DFT results

At the HSE06 level, a (11-20)-oriented surface of wurtzite MgTe (9.2 Å slab) shows a computed band gap of 3.50 eV. Experiment gives bulk MgTe (β, wurtzite, P63mc) a band gap of 3.49 eV (direct). According to HSEsol, triclinic InGa₂Al₃As₄P₂ (#1) has a computed band gap of 1.75 eV. According to HSEsol, a (100)-oriented surface of tetragonal ordered Zr₀.₅Ti₀.₅O₂ (#119) (5.8 Å slab) has a computed band gap of 4.15 eV. In experiments on bulk Zr0.5Ti0.5O2 (alloy, Pbcn), the band gap is 3.65 eV (diffuse reflectance at room temperature). According to HSE06@PBE, a (010)-oriented surface of monoclinic CaPbF₄ (#11) (5.6 Å slab) has a computed band gap of 5.99 eV. According to PBEsol+D3, a free-standing 2D crystal of monoclinic InBr₃ (#12) (1L) has a computed band gap of 2.88 eV. At the LDA level, monoclinic LaYO₃ (#12) shows a computed band gap of 3.74 eV. At the LDA level, orthorhombic HInO₂ (#31) shows a computed band gap of 1.65 eV. As measured, it has an optical gap of 3.7 eV (at an unstated temperature, by diffuse reflectance, on a powder). According to PBE, a (010)-oriented surface of MnP-type CrP (7.5 Å slab) (remark: doubtful) has a computed band gap of 0.00 eV.